Simulation summary

Calculations on AlInPAs (space group R3m, #160) (+3% biaxial strain in the (0001) plane, other dimensions held) with r²SCAN yield a mean nearest-neighbor separation of 2.472 Å, a smallest first-neighbour distance of indium of 2.586 Å and a largest In–ligand distance in the first coordination shell of 2.673 Å.
With r²SCAN, we obtain for InWO4 (space group Cmmm, #65) (+3% biaxial strain in the (001) plane) an average DOS within approximately ±0.2 eV of the Fermi level of 0.173 states/eV per atom, an energy relative to the unstrained structure of 20.74 meV/atom and an avg. in-plane stress (+ = tension) of 9.159 GPa.
Calculations on GaZr3 (space group Pm-3n, #223) with SG4 yield a lowest optical phonon frequency at Γ (imaginary shown as negative) of 120.0 1/cm.
Calculations on Mo5Ta3 (space group P4mm, #99) with PBEsol yield a ΔEf of -0.1 eV/atom.
With rVV10, we obtain for ScInB2Sb4 (space group I-42m, #121) an average DOS within approximately ±0.2 eV of the Fermi level of 0.155 states/eV per atom.
With r²SCAN, we obtain for Zn2AgCu3Y (space group Fmm2, #42) an average DOS within approximately ±0.4 eV of the Fermi level of 0.409 states/eV per atom, a max. Γ phonon freq. (computed cell) of 251.3 1/cm and an YCu4Zn2–YAg4Zn2 mixing energy (I4/mmm endmembers as reference) of 23.19 meV/atom.
With r²SCAN, we obtain for KCoO2 (space group P4/nmm) (-1% biaxial strain in the (001) plane) (remark: not the ground state) an average volume per atom of 14 Å^3/atom. Measurements on unstrained KCoO2 (P4/nmm) find a volume of 14.36 Å³/atom (diffraction).
Calculations on LaCu2Ga3 (space group P6/mmm) with AM05 yield a ΔEf of -0.5 eV/atom.
With MACE-MPA-0 (machine-learned potential), we obtain for K4AuCl3 (space group Pm-3m) a ΔEf of -1.6 eV/atom.
Calculations on Zn2CdSeTe2 (space group P2, #3) (-1.2% uniaxial strain along [010]) with Stillinger-Weber (force field) (remark: doubtful: it relaxed to a cell whose proportions differ from the given one's by over 8%) yield an average volume per atom of 26 Å^3/atom.
With HISS, we obtain for chalcopyrite AlCuS2 (space group I-42d, #122) (+1% uniaxial strain along [001]) a calculated Eg (direct) of 3.700 eV. When unstrained AlCuS2 (chalcopyrite, I-42d) is measured, the band gap is 3.49 eV (300 K, direct, electroreflectance).
Calculations on HfPtCu2 (space group P4/mmm) with BEEF-vdW (remark: without LO-TO splitting) yield an ω_max(Γ) of 175 1/cm.
With PET-OMat-S (machine-learned potential), we obtain for Zr3NiAgCuAl3 (space group P-6) an average volume per atom of 17 Å^3/atom.
Calculations on BiCa2Br (space group R-3m, #166) (+2% uniaxial strain along [0001]) with PBEsol yield an energy relative to the unstrained structure of 0.963 meV/atom and a uniaxial normal stress (compression negative) of 0.496 GPa.
Calculations on Bi2BaO4 (space group C2/m, #12) (at 6 GPa) with optB88-vdW yield a calculated Eg (direct) of 2.591 eV.
Calculations on SnLa2CaO6 (space group R3, #146) with r²SCAN yield an average electron effective mass of 0.70 m0.
With r²SCAN, we obtain for CuMo (space group P63/mmc, #194) an average volume per atom of 15 Å^3/atom.
Calculations on Au3YB2 (space group P6/mmm, #191) with PET-OMat-S (machine-learned potential) (remark: without LO-TO splitting) yield an ω_max(Γ) of 446 1/cm.
Calculations on RhFe3 (space group Pm-3m, #221) with rSCAN (remark: not the ground state) yield an average DOS within approximately ±0.2 eV of the Fermi level of 1.022 states/eV per atom, a ⟨vF⟩ of 2.928 10⁵ m/s, a spin polarisation in the vicinity of the Fermi level of -66.10 % and a max. atomic spin moment ms of 3.074 μ_B.
With HSE06, we obtain for Cu4Ti (space group I4/m, #87) an average DOS within approximately ±0.2 eV of the Fermi level of 0.331 states/eV per atom.
Calculations on ScSeF (space group P4/nmm) with r²SCAN yield an average electron effective mass of 0.52 m0.
With MACE-MPA-0 (machine-learned potential), we obtain for SnHgAg2S2Se2 (space group C2, #5) a bulk modulus B0 of 44 GPa.
Calculations on Sc2InAl2N5 (space group C2/m) with PBEsol (remark: without LO-TO splitting) yield an ω_max(Γ) of 698 1/cm.
Calculations on Ru5Cu3 (space group Amm2) with MACE-MPA-0 (machine-learned potential) yield an average volume per atom of 13 Å^3/atom.
Calculations on Cd2RbCsAs2 (space group P4mm, #99) with PET-MAD-S 1.6 (machine-learned potential) yield a second-order elastic constant C44 of 10.51 GPa, a Poisson's ratio (Hill) of 0.236, an isotropic aggregate VP of 2.703 km s⁻¹, a vt (polycrystal) of 1.589 km s⁻¹ and a Debye temperature from elastic constants of 167.0 K.
Calculations on B2 MnNi (space group Pm-3m, #221) (+3% uniaxial strain along [001]) with BLYP (remark: without LO-TO splitting) yield an ω_max(Γ) of 214 1/cm.
Calculations on ReAlPb (space group I4mm) with r²SCAN (remark: without LO-TO splitting) yield an ω_max(Γ) of 323 1/cm.
With r²SCAN, we obtain for PtNbGe (space group P21/m, #11) a bulk modulus B0 of 187 GPa.
With HSE06+D3, we obtain for Bi2STeBr2 (space group P3m1, #156) a calculated Eg (direct) of 1.716 eV.
With vdW-DF-C09, we obtain for ZnVSe2 (space group P-4m2, #115) a magnetic moment per atom of 0.0 Bohr magnetons per atom.
With r²SCAN, we obtain for CuLuO2 (space group P63/mmc, #194) (remark: without LO-TO splitting) an ω_max(Γ) of 743 1/cm.
With HSE06, we obtain for Al4CoRu2 (space group R-3m, #166) a bulk modulus B0 of 172 GPa.